Computed values

Compound; Space group; System; Method; Remark; Result; measured
HfGeTiO6; Imm2; on the lattice of HfZrTiO6; r2SCAN+rVV10; -; calculated band gap 0.7 eV; -
WSbS3; P3m1; -; rSCAN; -; calculated band gap 0.0 eV; -
MgAl2; P-3m1; in the CdAl2 lattice; DFT (r2SCAN); -; average Fermi velocity 12.26 10⁵ m/s; -
LaYO3; C2/m; -3% biaxial strain in the (001) plane; mBJ; -; harmonic mean of the directional hole effective masses 2.250 m0; -
TlMnLaMoO6; F-43m; -; PET-OMat-S (machine-learned potential); -; lowest zone-center optical phonon frequency (negative if imaginary) -202.3 cm-1; -
GeSi5C6; P3m1; (0001) biaxial strain, ε = -1.5%; DFT (PBE); without LO-TO splitting; highest optical phonon frequency at Γ 922 cm-1; -
Sc2YInO6; R3; +1.5% equibiaxial strain in (0001), other strain components zero; DFT (r2SCAN); -; "mean nearest-neighbour (NN) spacing 2.119 Å; shortest Sc nearest-neighbour distance 2.085 Å; maximum first-shell bond length around scandium 2.237 Å"; -
ordered Bi2Se0.5S0.5; P3m1; -; rev-vdW-DF2; -; ΔHf -0.2 eV per atom; -
SiC; P6_3/mmc; -; WC; doubtful: it includes the strain energy of another functional's geometry; total energy per atom referenced to the zinc-blende (B3) structure 739.9 meV atom⁻¹; -
NiAl; R-3m; -; DFT (r2SCAN); -; ΔHf -0.4 eV per atom; NiAl (β′, Pm-3m): formation enthalpy = -118 kJ/mol (298 K)
AlN; Pa-3; -; DFT-LDA; -; calculated smallest direct gap 2.420 eV; AlN (F-43m): smallest direct gap = 5.93 eV (film, spectroscopic ellipsometry)
YI3; P-31m; -; PBE+D3(BJ); -; atomic volume 41 Å3/atom; YI3 (R-3): volume = 42.23 Å³/atom (293 K, diffraction)
NbWMo; P3m1; at 6 GPa; DFT (PBEsol); -; atomic volume 16 Å3/atom; -
Sc2PtPd; Fm-3m; -; SCAN; -; calculated band gap 0.0 eV; -
SnPtS4; C2/m; (100) biaxial strain, ε = -1%; PBE+D3(BJ); -; "E_strained − E_unstrained 2.244 meV atom⁻¹; average in-plane stress (tensile positive) -1.745 GPa"; -
hexagonal Ag2O; -; -; PET-OMat-S (machine-learned potential); -; "Hill-averaged shear modulus GH 27.08 GPa; aggregate Young's modulus Y (VRH) 74.16 GPa; elastic stiffness c11 115.5 GPa; elastic stiffness c12 62.28 GPa; elastic stiffness c13 95.66 GPa; elastic stiffness c33 167.7 GPa"; -